Simulation summary

Task: estimate the HSEsol result for Ir4PdPt3 [I4/mmm] (on the lattice of Co4PdPt3) (remark: doubtful: it relaxed to a cell whose proportions differ from the given one's by over 8%).
Answer: theoretical band gap 0.00 eV

Task: estimate the r2SCAN result for TaAg2PO6 [P-1, triclinic].
Answer: static dielectric constant 12.8

Q: What does HSE06 give for Hf2NaN3 [P-3m1, trigonal] ((0001) biaxial strain, ε_∥ = +1%, ε_⊥ = 0)?
A: The theoretical band gap is 3.02 eV.

Task: estimate the r2SCAN result for ordered CsMgAs0.5Sb0.5 [P4mm, tetragonal].
Answer: volume 33.8 Å³/atom

Task: estimate the HSE06 result for SnCuY3S7 [P6_3, hexagonal] (+3% biaxial strain parallel to (0001)).
Answer: theoretical band gap 2.86 eV

Q: What does rev-vdW-DF2 give for CuLu3O6 [P-1, triclinic] (remark: doubtful: it includes the strain energy of another functional's geometry)?
A: The formation energy is -2.98 eV/atom.

Task: estimate the r2SCAN result for AgC2N3 [Pnma, orthorhombic] (uniaxial strain ∥ [001]: -3%) (remark: without LO-TO splitting).
Answer: highest zone-center phonon 2350 cm-1

Task: estimate the r2SCAN result for Pb2RuBaO6 [R-3, rhombohedral] (using the CaRuPb2O6 cell parameters).
Answer: density of states within about 0.2 eV of the Fermi level 0.222 states/eV per atom, spin polarisation near the Fermi level 78.03 % and largest spin moment on one atom 1.274 μB

Q: What does HSE06 give for V2YLaO8 [I-4, tetragonal]?
A: The density is 5.042 g/cm³, the mean distance to the nearest neighbour is 1.828 Å, the lattice constant a is 5.101 Å, the lattice constant c is 11.58 Å, the mean distance from Y to its 8 nearest neighbours is 2.405 Å and the mean distance from La to its 8 nearest neighbours is 2.492 Å.

Q: What does r2SCAN give for SnMn2Se4 [Cmmm, orthorhombic]?
A: The largest spin moment on one atom is 4.462 μB.

Q: What does GAM give for In2HgCu2Se5 [Cm, monoclinic] (remark: without LO-TO splitting)?
A: The highest zone-center phonon is 193 cm-1.

Task: estimate the PBEsol result for TiNbSb [I4/mmm].
Answer: density of states within about 0.2 eV of the Fermi level 0.710 states/eV per atom, shear modulus (Hill average) 31.26 GPa, Young's modulus (Hill average) 87.01 GPa, elastic constant C11 146.2 GPa, elastic constant C12 140.2 GPa and elastic constant C13 92.70 GPa

Task: estimate the vdW-DF-cx result for AgKH2 [C2/m, monoclinic] (remark: without LO-TO splitting).
Answer: highest zone-center phonon 1198 cm-1

Q: What does WC give for zinc-blende Si0.5Ge0.5 [F-43m, cubic] (uniaxial strain ∥ [110]: +2.25%) (remark: without LO-TO splitting)?
A: The highest zone-center phonon is 408 cm-1.
In experiments on Si0.5Ge0.5 (diamond-type random alloy, Fd-3m), the highest zone-centre phonon is 490 cm⁻¹ (film, 300 K, Raman scattering).

Task: estimate the r2SCAN result for YIn2S3 [P-3m1] (on the lattice of YSc2S3).
Answer: density of states within about 0.2 eV of the Fermi level 0.495 states/eV per atom

Q: What does vdW-DF3-opt1 give for TaNbPd2 [P4mm] (on the lattice of TaVPd2)?
A: The density of states within about 0.2 eV of the Fermi level is 0.683 states/eV per atom and the mean Fermi velocity is 4.010 10⁵ m/s.

Task: estimate the r2SCAN result for ordered SrMnSn0.75Ge0.25 [I4mm, tetragonal] (remark: not the ground state).
Answer: magnetic moment 1.58 μB/atom

Task: estimate the r2SCAN result for SnGeSi6 [P3m1].
Answer: lattice constant a 3.945 Å, lattice constant c 13.10 Å, density 3.384 g/cm³ and mean distance to the nearest neighbour 2.396 Å

Task: estimate the r2SCAN result for SrRu2O6 [P-31m].
Answer: lowest optical phonon at the zone centre (negative if imaginary) 104.7 cm⁻¹

Task: estimate the PET-OMat-S (machine-learned potential) result for Mo4WTa [Cmmm, orthorhombic] (-3% biaxial strain parallel to (010)).
Answer: volume 15.6 Å³/atom

Task: estimate the r2SCAN result for CuPt3CaSr [R3m, rhombohedral].
Answer: density of states within about 0.4 eV of the Fermi level 0.445 states/eV per atom, highest zone-centre vibration of the computed cell 217.6 cm⁻¹ and energy of mixing from Ca2Pt3Cu and Sr2Pt3Cu in the R-3m structure 9.713 meV/atom

Q: What does MACE-MPA-0 (machine-learned potential) give for PtCr3N [Pm-3m, cubic] (remark: not the ground state)?
A: The volume is 11.2 Å³/atom.

Task: estimate the r2SCAN result for cubic Na3Sb [Fm-3m, cubic] (+0.75% biaxial strain parallel to (001)).
Answer: density 3.064 g/cm³, mean distance to the nearest neighbour 3.226 Å, shortest distance from Sb to its first shell of neighbours 3.226 Å, longest distance from Sb to its first shell of neighbours 3.226 Å and strain normal to the (001) plane -1.128 %
As measured, unstrained Na3Sb (hexagonal, P63/mmc) has a density of 2.67 g/cm³ (calculated from crystal structure).

Task: estimate the PBEsol result for IrCo2Si3 [P4/mmm, tetragonal].
Answer: formation energy -0.47 eV/atom